YTa3O9 [P21/m] by Boltzmann equation in r²SCAN -> share of the lattice thermal conductivity that is tunnelling between modes at 300 K by the Boltzmann equation in r2SCAN 10.06 %, ratio of the best direction's lattice thermal conductivity to the worst's at 300 K by the Boltzmann equation in r2SCAN 1.86, lattice thermal conductivity in r2SCAN at 300 K in the worst direction 4.40 W/(m K), mean width of the phonons, as a share of their frequency, at 300 K by the Boltzmann equation in r2SCAN 2.21 %, mean lattice thermal conductivity at 300 K by the Boltzmann equation in r2SCAN 5.87 W/(m K)
tetragonal magnesium phosphide (Mg3P2) [P42/nmc] by r²SCAN+rVV10 -> bulk modulus 62 GPa
tetragonal Mn1 Sn1 Te4 Tl2 [I-42m] by r²SCAN -> formation energy -0.4 eV/atom
orthorhombic Ag1 As1 Mg1(2 1 0) slab [Pnma] by r²SCAN -> surface energy 0.6 J/m2
tetragonal Mg4 Se1 Te3 [P-4m2], gap: G0W0 by MPB, on r²SCAN+rVV10 with the gap of G0W0 from r²SCAN -> shortest wavelength at which a waveguide's dispersion is anomalous 724 nm
monoclinic K3 Nd1 O8 P2 [P21/m] by r²SCAN+rVV10 (remark: 4f moments left out) -> magnetic moment 0.0 μB/atom
rhombohedral As1 Cd1 In1 S1 [R3m] by r²SCAN+rVV10, quasi-harmonic to first order -> thermal expansion along c at 300 K by r2SCAN 4.3 10⁻⁶/K
InAl2Sb3 [Cc] by r²SCANh -> computed least direct gap 1.76 eV, computed band gap with spin-orbit coupling 1.54 eV, density 4.78 g/cm³, energy above competing phases 3 meV/atom
YRhGa3Ge [Cmcm], (010) surface by r²SCAN -> surface energy 1.1 J/m2
AgIn3Sb2Se2 [P-4m2] by Boltzmann equation in r²SCAN+rVV10 (remark: without scattering by electrons) -> ratio of the best direction's lattice thermal conductivity to the worst's at 300 K by the Boltzmann equation in r2SCAN 2.50, lattice thermal conductivity in its worst direction at 300 K by the Boltzmann equation in r2SCAN 0.73 W/(m K), mean lattice thermal conductivity in r2SCAN with dispersion forces at 300 K 1.47 W/(m K)
rhombohedral Bi2 Sn3 Te6 [R-3m] by r²SCAN+rVV10 -> electron effective mass 0.26 m_e
rhombohedral Li2 O6 Te1 Zr1 [R3] by r²SCAN+rVV10 -> shear modulus 98 GPa, Young's modulus 238 GPa
monoclinic As1 Ge2 Mg2 P3 [C2] by G0W0 from r²SCAN (with r²SCAN's spin-orbit coupling added) -> computed least direct gap by G0W0 with spin-orbit coupling 2.23 eV, computed excess of the least direct gap over the band gap by G0W0 with spin-orbit coupling 0.00 eV
rhombohedral Mg1 Mn1 Te2 [R-3m] by HSE -> computed least direct gap 1.40 eV
orthorhombic barium orthosilicate [Pnma] by r²SCAN0 (remark: without LO-TO splitting) -> highest zone-center phonon 964 cm-1 [measured: highest zone-centre phonon 910 cm⁻¹ (powder, Raman)]
PrZn2P2 [P-3m1] by anisotropic Eliashberg theory in r²SCAN -> superconducting temperature by anisotropic Eliashberg theory in r2SCAN, with any correction for spin-orbit coupling 1.0 K
Pr2O2Se [P-3m1] by r²SCAN+rVV10 -> formation energy -3.3 eV/atom
cubic K2LiAlF6 by r²SCAN -> lattice thermal conductivity along a at 300 K by the Boltzmann equation in r2SCAN 2.70 W/(m K), lattice thermal conductivity along b at 300 K by the Boltzmann equation in r2SCAN 2.70 W/(m K), lattice thermal conductivity along c at 300 K by the Boltzmann equation in r2SCAN 2.70 W/(m K), free path beyond which half of the heat is carried at 300 K by the Boltzmann equation in r2SCAN 10.3 nm, mean lattice thermal conductivity with one isotope of each element at 300 K by the Boltzmann equation in r2SCAN 2.70 W/(m K), share of the heat-carrying phonons' scattering that is by four-phonon collisions at 300 K by the Boltzmann equation in r2SCAN 19.2 %
orthorhombic Ba4 O10 Ti3 [Fmm2] by r²SCANh -> electronic permittivity 4.70, lowest optical vibration at Γ 65 cm⁻¹, highest vibration at Γ, with the longitudinal shift 689 cm⁻¹
BaZn(BO3)F [P-6], (0001) surface by r²SCAN (remark: may be polar) -> surface energy 1.2 J/m2
CaMg5O6 [C2/m], temperature: 900, bands: hse06, carriers: electrons, doping: 19 by derived from AMSET without the carriers' screening of phonons (r²SCAN's bands fitted to HSE06's, with spin-orbit coupling), and from the phonons' Boltzmann equation (r²SCAN) -> peak figure of merit with electrons at 900 K for the lattice scaled from 300 K 0.0401
tetragonal Be1 Hg1 S2 [I-42d] by Boltzmann equation in r²SCAN -> share of the lattice thermal conductivity that is tunnelling between modes at 300 K by the Boltzmann equation in r2SCAN 10.00 %, ratio of the best direction's lattice thermal conductivity to the worst's at 300 K by the Boltzmann equation in r2SCAN 1.19, lattice thermal conductivity in its worst direction at 300 K by the Boltzmann equation in r2SCAN 1.80 W/(m K), mean width of the phonons, as a share of their frequency, at 300 K by the Boltzmann equation in r2SCAN 3.00 %, mean lattice thermal conductivity in r2SCAN at 300 K 2.04 W/(m K)
Ag2HgSiTe3Se [Cm] by r²SCAN+rVV10 -> density 6.42 g/cm³, energy above competing phases 45 meV/atom, cohesive energy 2.91 eV/atom
tetragonal Cd2 Cu1 Ga1 Te4 [I-42m] by DD-r²SCANH with spin-orbit coupling -> computed band gap 1.1 eV